| compound | symmetry | system | theory | remark | result | experimental value |
|---|---|---|---|---|---|---|
| Y3ScO6 | R3, no. 146 | Y-site Hf (Hf_Y) (site 3 of 3), site fraction 1/9 | MACE-MPA-0 (machine-learned potential) | - | substitution energy 0.13 eV | - |
| Ga2Al2GeO8 | C2/m | - | MS2 | - | calculated smallest direct gap 3.384 eV | - |
| gamma-GaSe | R3m | sheet, 2 layers | r²SCAN+D3(BJ) | - | ionization potential 5.73 eV | GaSe (P-6m2): ionisation energy = 5.4 eV (ultraviolet photoemission in ultrahigh vacuum) |
| C15 ScAl2 | Fd-3m, no. 227 | neutral Al-on-Sc antisite (Al_Sc), Sc-rich environment, 24 atoms per supercell | r²SCAN | - | defect formation energy 2.74 eV | - |
| Pd5Ni | P-3m1, no. 164 | Pd-site Cd (Cd_Pd) (site 1 of 3), site fraction 1/20 | PBE | - | substitution energy -1.00 eV | - |
| aluminium antimonide(110) slab | F-43m, no. 216 | 19.6 Å thick film | HSE06@PBE | - | calculated band gap 1.18 eV | bulk AlSb (F-43m): band gap = 1.6 eV |
| ScYSi2O7 | C2 | neutral Li interstitial, 33-atom cell | AM05 | doubtful: the moment doesn't fit the electron count, so bands are partly filled on this k-mesh | net spin moment of the cell 0.792 μB; largest spin moment on one atom 0.384 μB | - |
| Ga6Se5S | - | Se-site As (As_Se) (site 5 of 5) in a sheet, site fraction 1/15 | HSE06@PBE | doubtful | ionization potential 5.95 eV | - |
| MgZnO2 | Cm | neutral Mg vacancy, under -2% of biaxial strain in the (10-10) plane, 32-atom cell, from the pure elements | SCAN | doubtful: it includes the strain energy of another functional's geometry | defect formation energy 9.09 eV | - |
| Ta2WS6 | Cm, no. 8 | - | PBEsol | - | density of states within about 0.2 eV of the Fermi level 0.525 states/eV per atom | - |
| Hf2SSeTe2 | Cm, no. 8 | - | LDA | - | density of states within about 0.4 eV of the Fermi level 0.192 states/eV per atom | - |
| GST-225(010) slab | Cm, no. 8 | 6.0 Å thick film | LDA | - | calculated band gap 0.48 eV | bulk Ge2Sb2Te5 (amorphous): optical gap = 0.7 eV (optical absorption) |
| Li2SbNbO6 | R-3, no. 148 | - | PBEsol | - | lattice constant a 5.151 Å; lattice constant c 13.75 Å; density 5.115 g/cm³; mean distance to the nearest neighbour 1.969 Å; shortest distance between two atoms 1.965 Å | - |
| GeSb2Se2Te2 | R3m | sheet, 1 layer | HSE06 | doubtful | electron affinity 5.12 eV | - |
| monoclinic indium digermanate | - | O-site N (N_O) (site 3 of 3), site fraction 1/21 | HSE06@PBE | - | calculated widest gap near the Fermi level 2.993 eV; calculated gap between filled and empty levels 2.993 eV; net spin moment of the cell 1 μB; largest spin moment on one atom 0.301 μB | undoped In2Ge2O7 (C2/m): band gap = 4.43 eV |
| TlInSe2 | I4/mcm | - | LDA | - | lattice constant a 7.842 Å; lattice constant c 6.711 Å; density 7.680 g/cm³; mean distance to the nearest neighbour 2.780 Å; shortest distance between two atoms 2.595 Å | a = 8.064, c = 6.833 Å (diffraction), density = 7.18 g/cm³ (tetragonal, single crystal, 293 K) |